We ran RPBE on monoclinic PtCo₇Ge₇Si in Cm, no. 8 (biaxially strained by -1% in the (010) plane) (remark: doubtful) and found that its density of states within about 0.4 eV of the Fermi energy is 0.573 states/eV per atom. When hexagonal LiInO₂ in P6̄m2, no. 187 is calculated with PBE, the hole effective mass (harmonic mean over directions) is 1.528 m_e, the Hill shear modulus is 45.73 GPa, the Hill-averaged Young's modulus is 121.1 GPa, the ν_VRH is 0.324 and the isotropic aggregate V_P is 5.916 km s⁻¹. When unstrained Re3B (Cmcm) is measured, the volume is 12.21 Å³/atom (diffraction). We ran PBE on orthorhombic Re₃B in Cmcm, no. 63 (-0.8% uniaxial strain parallel to [100]) and found that its average volume per atom is 12 Å³/atom. When O3-NaScO2 in R-3m (+4.5% biaxial strain in the (0001) plane) is calculated with rSCAN, the E_strained − E_unstrained is 45.52 meV per atom and the average in-plane normal stress (+ tensile, − compressive) is 13.19 GPa. When a 2D slab of TaWS₄ (+1.5% in-plane biaxial strain) is calculated with PET-OMAD-S (machine-learned potential), the E_strained − E_unstrained is 6.281 meV per atom and the average in-plane stress σ_2D (+ tensile, − compressive) is 2.179 N/m. In the lab, CuBr (F-43m) shows a volume of 23.03 Å³/atom (diffraction). When zinc-blende CuBr (initially I4̄m2) is calculated with PBE+D3(BJ), the average volume per atom is 23 Å³/atom. In the lab, BaTiO3 (P4mm) shows a volume of 12.86 Å³/atom (diffraction). We ran MACE-MPA-0+D3(BJ) (machine-learned potential) on tetragonal perovskite BaTiO₃ and found that its average volume per atom is 13 Å³/atom. When cubic BSb is calculated with GW (G0W0 from PBE), the computed electronic band gap is 1.1 eV. When HfS2 in P63/mmc is calculated with revTPSS (remark: doubtful), the density of states within about 0.2 eV of the Fermi energy is 0.120 states/eV per atom. We ran LDA on rhombohedral WNbCrN₃ in R32, no. 155 (remark: doubtful) and found that its enthalpy of formation is -1.0 eV/atom. Measurements on SnO (P4/nmm) find a volume of 17.46 Å³/atom (diffraction). We ran LDA on alpha-SnO and found that its average volume per atom is 17 Å³/atom. When ScN (Fm-3m) is measured, the formation enthalpy is -75 kcal/mol (298 K). We ran PBEsol on zinc-blende ScN and found that its enthalpy of formation is -1.7 eV/atom. We ran HSE06@PBE on monoclinic BiSb₃Se₂Te₄ in Cm, no. 8 (+2.25% uniaxial deformation along [010], cell otherwise fixed) (remark: doubtful: the step to a band edge, which was taken from another method's bands, may not hold here) and found that its computed electronic band gap is 0.0 eV. When hexagonal LuZn₄FeO₇ in P6₃/mmc, no. 194 is calculated with r²SCAN, the maximum local spin moment is 4.140 μB. We ran r²SCAN on orthorhombic BAl₃Sb₄ in Pmm2, no. 25 (at 1.5 GPa) and found that its density of states within about 0.2 eV of the Fermi energy is 0.258 states/eV per atom. In experiments on NaNbO3 (perovskite, Pbcm), the band gap is 3.3 eV. When rhombohedral NaNbO₃ in R3m, no. 160 is calculated with GLLB-SC, the computed electronic band gap is 4.6 eV.